With r2SCAN, we obtain for tetragonal MnIr₈ [I4/mmm] a theoretical E_gap of 0.00 eV.
Calculations on orthorhombic SrAg₂SiSe₄ [I222] with r2SCAN yield a theoretical E_gap of 0.59 eV.
With HSE06, we obtain for orthorhombic calcium orthostannate [Pbam] a theoretical E_gap of 4.55 eV. When it is measured, the band gap is 5.05 eV.
With HSE06, we obtain for orthorhombic CdGe₂Se [Pmm2] a theoretical E_gap of 0.45 eV.
With HSE06, we obtain for tetragonal La₂Th₃O₉ [I-4m2] a theoretical E_gap of 4.41 eV.
With HSE06, we obtain for InGa4AlN6 [Pmm2] a theoretical E_gap of 2.42 eV.
With HSE06, we obtain for BaCaTaN3 [P21] a theoretical E_gap of 3.51 eV.
With DD-r2SCANH with spin-orbit coupling, we obtain for monoclinic Rb₄CaO₃ [Cc] a theoretical E_gap of 4.70 eV.
Calculations on orthorhombic ZrO(SeO₃) [Pnma] with HSE06 yield a theoretical E_gap of 5.18 eV.
Calculations on orthorhombic Li₅Zn₂Ni₃In₅O₁₅ [Cmcm] with HSE06 yield a theoretical E_gap of 2.87 eV.
With HSEsol, we obtain for monoclinic MgIn₄Se₇ [P2₁] a theoretical E_gap of 1.69 eV.
Calculations on Mo19S32 [R3m] with r2SCAN+rVV10 yield a theoretical E_gap of 0.00 eV.
Calculations on rhombohedral KAl₂SnBi₃ [R3m] with HSE06 yield a theoretical E_gap of 0.14 eV.
Calculations on tetragonal AlNb₃O₈ [P-4m2] with r2SCAN yield a theoretical E_gap of 0.00 eV.
With HSE06, we obtain for olivine-type Mg₂GeS₄ a theoretical E_gap of 3.49 eV.
Calculations on Be2B2O5 [P21] with DD-r2SCANH yield a theoretical E_gap of 12.24 eV.
Calculations on hexagonal W₃MoS₈ [P-6m2] with HSE06 yield a theoretical E_gap of 1.31 eV. Experimentally, Mo0.25W0.75S2 (alloy, P63/mmc) has an optical gap of 1.9 eV (1 layer, reflectance contrast at room temperature).
With GW (G0W0 from r2SCAN), we obtain for GeS [Cmcm] (start: r²SCAN) a theoretical E_gap of 1.08 eV. In experiments on GeS (phase not stated), the band gap is 1.65 eV (direct).
With HSE06, we obtain for rhombohedral MgAlAsSe [R3m] a theoretical E_gap of 2.67 eV.
Calculations on OsAsSe [P21/c] with HSE06 yield a theoretical E_gap of 1.91 eV.
Calculations on rutile germania [P4₂/mnm] (start: r²SCAN) with GW (G0W0 from r2SCAN) yield a theoretical E_gap of 4.49 eV. Experiment gives it an optical gap of 5.35 eV (rutile, direct-allowed transition).
Calculations on orthorhombic GeB₃ [Imma] with DD-r2SCANH with spin-orbit coupling yield a theoretical E_gap of 2.34 eV.
Calculations on monoclinic mercury sulfide [C2/c] with HSE06 yield a theoretical E_gap of 2.56 eV. Experimentally, HgS (cinnabar (alpha), P3121) has a band gap of 2.1 eV (direct).
With HSE06, we obtain for trigonal SrGa₂TiN₄ [P3₁21] a theoretical E_gap of 3.38 eV.